DFT-PBEsol predicts that NaCl-type AgCl (initial structure: rock salt) has a mean electronic relative permittivity of 5.470, a long-wavelength refractive index (mean over directions) of 2.339 and a birefringence (extraordinary less ordinary index) of 0.000. Experiment gives it an electronic permittivity of 4 (square of refractive index) and a refractive index of 2.071 (cubic, 293 K).
DFT-r2SCAN predicts that BP in F-43m (lattice parameters set to BAs values) has a mean electronic relative permittivity of 8.952, a long-wavelength refractive index (mean over directions) of 2.992 and a birefringence (extraordinary less ordinary index) of 0.000. Experimentally, unstrained BP (F-43m) has an electronic permittivity of 7.8 (300 K) and a refractive index of 3.25 (at 589 nm).
DFT-PBE gives ordered Ga0.5Al0.5As in P3m1 (remark: doubtful) a mean electronic relative permittivity of 11.94 and a long-wavelength refractive index (mean over directions) of 3.456.
DFT (LDA) predicts that rocksalt NaBr has a mean electronic relative permittivity of 3.070, a long-wavelength refractive index (mean over directions) of 1.752 and a birefringence (extraordinary less ordinary index) of 0.000. Experimentally, it has an electronic permittivity of 2.62 (square of refractive index, labelled sodium D line) and a refractive index of 1.642 (at 589 nm).
DFT (LDA) predicts that TiO2 in Fd-3m has a mean electronic relative permittivity of 3.246 and a lowest optical phonon at the zone centre (negative if imaginary) of 30.33 cm⁻¹. Experimentally, TiO2 (P42/mnm) has an electronic permittivity of 6.34 (average over crystal directions).
AM05 gives ordered In0.5Al0.5N in P3m1 ((0001) in-plane biaxial strain of +0.5%) (remark: doubtful) a mean electronic relative permittivity of 6.502 and a long-wavelength refractive index (mean over directions) of 2.550.
DFT-PBEsol predicts that seifertite (SiO2) in Pbcn has a mean electronic relative permittivity of 3.533 and a long-wavelength refractive index (mean over directions) of 1.879. Experiment gives SiO2 (amorphous) an electronic permittivity of 2.13 and a refractive index of 1.46 (glass).
AM05 predicts that ScAl2N3 in P63mc has a mean electronic relative permittivity of 5.521, a long-wavelength refractive index (mean over directions) of 2.350 and a birefringence (extraordinary less ordinary index) of -0.003.
DFT-PBE gives ordered Mg0.25Zn0.75O in I-42m ((001) in-plane biaxial strain of -1.5%) (remark: doubtful) a mean electronic relative permittivity of 4.325 and a long-wavelength refractive index (mean over directions) of 2.080.
DFT-PBEsol predicts that CaMgAsBr in Pmm2 (remark: doubtful: differences from other cells or methods may come from unequal k-meshes, smearings or other settings) has a mean electronic relative permittivity of 5.346 and a long-wavelength refractive index (mean over directions) of 2.312.
PBE+D3(BJ) gives ordered MoSe1.5Te0.5 in P3m1 (+2.4% biaxial (0001) strain at constant perpendicular cell length) (remark: doubtful) a mean electronic relative permittivity of 15.58 and a long-wavelength refractive index (mean over directions) of 3.947.
DFT-PBE gives zincblende ZnTe (uniaxially strained by +1.5% along [110]) (remark: doubtful) a mean electronic relative permittivity of 9.179. When unstrained ZnTe (zincblende, F-43m) is measured, the electronic permittivity is 7.3.
DFT-r2SCAN gives Ga6PN5 in P31m a mean electronic relative permittivity of 6.390.
DFT-PBEsol gives ordered Ge0.5Si0.5O2 in Cmmm (lattice parameters set to SnSiO4 values) (remark: doubtful) a mean electronic relative permittivity of 4.661.
DFT-PBEsol predicts that Hf2ZrTiS8 in P-42m (remark: doubtful) has a mean electronic relative permittivity of 17.36 and a long-wavelength refractive index (mean over directions) of 4.167.
PBE+D3(BJ) gives Mg3P2 in Pn-3m (remark: doubtful) a mean electronic relative permittivity of 8.189 and a long-wavelength refractive index (mean over directions) of 2.862.